Computed values

crystal; space group; system; method; result; experimental value
hexagonal nickel(II) telluride; -; -; r²SCAN+rVV10; bulk elastic modulus 112 GPa; bulk modulus = 103 GPa
HfNiSi; Pnma, no. 62; -; r²SCAN; average volume per atom 14.4 Å³/atom; -
CuCd2GaTe4; Pmn21, no. 31; -; the study of doping limits (r²SCAN+rVV10, against HSE06's band edges); "n-type doping limit (E_CBM − E_F) 0.624 eV; E_F − E_V at the p-type doping limit 0.11 eV"; -
LaOs4Ge6; I-42m; -; r²SCAN; ΔE_f -0.25 eV atom⁻¹; -
Tl2HgSnSe4; I-42m, no. 121; V_Se (q = 0), μ_Se at the Se-rich limit; r²SCAN+rVV10; energy of formation 1.27 eV; -
Ag2PbO2; C2/c; neutral O vacancy; HSE; total magnetic moment difference (cell with one vacancy minus perfect cell) 0.00 Bohr magnetons; -
CdIn2GeN4; Pmn21; -; QSGW with the vertex; "E_g (QSGW with vertex corrections) 1.86 eV; minimum vertical gap E_g,dir at the vertex-corrected QSGW level 1.86 eV"; -
Gd2Mo4O15; P-1; -; r²SCAN; average volume per atom 15.2 Å³/atom; volume = 15.09 Å³/atom (296 K, diffraction)
Mg2Ag6In; P42/mnm, no. 136; -; r²SCAN; "shear modulus G 24 GPa; E-modulus 66 GPa"; -
Ca11Al14O32(021) slab; C2, no. 5; -; r²SCAN; surface energy 1.21 J m-2; -
cubic perovskite RbPaO3(100) slab; -; -; the study of adsorption in HSE06 (starting from r²SCAN's structures); E_ads of CO (HSE06) -0.26 eV; -
Cu2ZnSiTe3S; Cm, no. 8; -; HSE; computed E_g 1.12 eV; -
YZnPO; R-3m; -; r²SCAN; computed lowest direct bandgap 1.65 eV; -
Ag2PbGeS4; Ama2, no. 40; -; r²SCAN; "volumetric mass density 5.68 g/cm³; E_compound − E_competing phases -2 meV/atom; atomisation energy per atom 3.42 eV atom⁻¹"; -
2H-cuprous aluminate(10-10) slab; P63/mmc, no. 194; -; r²SCAN; "semilocal EA 3.00 eV; semi-local DFT ionization potential (IP) 5.26 eV"; -
defect chalcopyrite cadmium gallium selenide; -; -; G0W0@r²SCAN (with r²SCAN's spin-orbit coupling added); "computed minimum direct band gap (G0W0+SOC) 2.67 eV; computed difference between the direct and fundamental band gaps (G0W0+SOC) 0.00 eV"; -
Hf4GaAlC2(10-11) slab; P-6m2, no. 187; -; GGA-PBEsol; surface energy 2.26 J m-2; -
chalcopyrite zinc silicon phosphide; -; -; r²SCAN; "volumetric mass density 3.41 g/cm³; atomisation energy per atom 3.63 eV atom⁻¹"; density = 3.39 g/cm³ (X-ray)
Ba2PN3; Cmce, no. 64; -; derived from HSE06, and from the study of self-trapping (r²SCAN, with the carrier's self-interaction removed), with any spin-orbit correction; computed bandgap with any SOC correction, minus the depth of the hole polaron level 1.92 eV; -
Zr7Te; Fm-3m, no. 225; face: (1 0 0); r²SCAN; "surface energy γ of the (100) face with its energetically favored termination 1.03 J m-2; work function of the most stable (100) termination 4.39 eV"; -
Lu2Te3 (lutetium(III) telluride); Fddd, no. 70; -; r²SCAN; "shear modulus G 25 GPa; E-modulus 62 GPa"; -
MgHgS2; I-42d; -; the study of doping limits (r²SCAN, against HSE06's band edges); n-type doping limit (E_CBM − E_F) -0.16 eV; -
AgAsS2; R-3, no. 148; V_S (q = 0), μ_S at the S-rich limit; r²SCAN; energy of formation 1.51 eV; -
Nb6Cr7(01-15) slab; R-3m, no. 166; non-spin-polarized; GGA-PBEsol; surface energy 3.05 J m-2; -